Sb8Te3 (R-3m): calculated and measured properties

Lattice constant c
- calculated, r2SCAN+rVV10: 64.59 Å
- calculated, r2SCAN+D3(BJ): 64.53 Å
- experiment: 63.896 Å (powder, 90 K, diffraction)

Lattice constant a
- calculated, r2SCAN+D3(BJ): 4.311 Å
- calculated, r2SCAN+rVV10: 4.323 Å
- experiment: 4.271 Å (powder, 90 K, diffraction)